DFT results

## NbLiS3 (R3c, No. 161)
HSE06@PBE results
computed band gap: 1.82 eV

## ordered SnS1.25Se0.75 (P3m1, No. 156)
LDA (VWN) results
computed band gap: 0.39 eV
experiment: SnS1.25Se0.75 (alloy, P-3m1): optical gap 1.71 eV (300 K, piezoreflectance)